DFT results

Mg2ZnN2 (No. 139) by r2SCAN => atomic volume 11.8 Å³ per atom
YRhNiB2C (No. 119) by SevenNet-l3i5 (machine-learned potential) => atomic volume 11.7 Å³ per atom
Ti3VC2Ga2 (No. 156) by PBEsol => heat of formation -0.78 eV/atom
silver tetracyanoborate (No. 215), ε_[111] = +1.5%, uniaxial by r2SCAN => minimum optical phonon frequency ω_min at the Γ point (imaginary modes negative) 38.39 cm-1, mean electronic dielectric constant ε_∞ 2.433, static refractive index n(0) averaged over directions 1.560, birefringence (n_e − n_o) 0.013
LaYP2 (No. 123) by HSE12s => atomic volume 25.3 Å³ per atom
Ag3NbS2TeSe (Cm) by HISS => computed bandgap 2.32 eV
AgY2AsTe2 (No. 119), in the unit cell of AgIn2AsTe2 by r2SCAN => minimum optical phonon frequency ω_min at the Γ point (imaginary modes negative) -30.02 cm-1
Zn2Cu (No. 129), -3.6% biaxial strain parallel to (001), zero out-of-plane strain by vdW-DF-cx => electronic density of states near the Fermi level (within about 0.2 eV) 0.208 states/eV per atom
rhenium diboride (No. 166) by HSE06 => atomic volume 8.8 Å³ per atom [observed: ReB2 (P63/mmc): volume = 9.08 Å³/atom (diffraction)]
Pb2MnTeO6 (No. 225), in the unit cell of Ba2MnTeO6 by PBEsol => maximum spin magnetic moment on a single atom 4.113 Bohr magnetons
Mg2SSe (No. 166) by LDA => atomic volume 18.5 Å³ per atom
Zr3Ir2CuAl3 (P-62m) by PET-MAD-S 1.6 (machine-learned potential) => G_Hill 66.59 GPa, E_VRH 172.8 GPa, elastic tensor component C11 240.1 GPa, elastic tensor component C12 77.58 GPa, elastic tensor component C13 125.4 GPa, elastic tensor component C33 153.4 GPa